Computed values

* Fe7NiB4 (Amm2), at 10 GPa: DFT-PBE lattice constant a 4.158 Å, b lattice parameter 7.039 Å, lattice parameter c 7.078 Å, mass per unit volume 7.902 g/cc, mean nearest-neighbor separation 2.097 Å, distance from iron to the closest atom in its first coordination shell 2.119 Å
* Ga$_2$BSbAs$_2$ (P3m1): PET-OMAD-S (machine-learned potential) stiffness matrix element C44 37.30 GPa, polycrystalline Poisson's ratio ν (Hill average) 0.252, empirically estimated Vickers hardness 6.590 GPa, v$_L$ (polycrystal) 4.871 km s⁻¹, polycrystalline transverse sound velocity 2.804 km s⁻¹, Debye temperature Θ$_D$ from the average sound velocity 335.9 K
* ferroelectric lithium tantalate (R3c): MACE-MPA-0 (machine-learned potential) atomic volume 10.9 Å^3/atom [observed: volume = 10.57 Å³/atom (293 K, diffraction)]
* Cd2ZnSe3 (I-4m2), +3% biaxial strain in the (001) plane, other dimensions held: DFT-PBE directional harmonic mean hole mass ⟨1/m$_h$*⟩⁻¹ 0.143 m0, energy difference ΔE with respect to the unstrained lattice 13.73 meV/atom, average in-plane stress (tensile positive) 2.696 GPa
* GeBrI, two-dimensional (2D) nanosheet: DFT-PBE (remark: doubtful) E$_{vac}$ − E$_{CBM}$ 3.98 eV
* Cr$_2$GeO$_4$F$_2$ (Pnma), using the V$_2$GeO$_4$F$_2$ cell parameters: DFT-PBEsol net magnetic moment μ 0.67 μB per atom
* TiVGe$_2$ (Pmmm), P = 6 GPa: PET-OMat-S (machine-learned potential) atomic volume 14.7 Å^3/atom
* AlCu (Pm$\bar{3}$m), P4/mmm starting geometry: DFT-PBEsol atomic volume 12.9 Å^3/atom [observed: AlCu (C2/m): volume = 14.03 Å³/atom (diffraction)]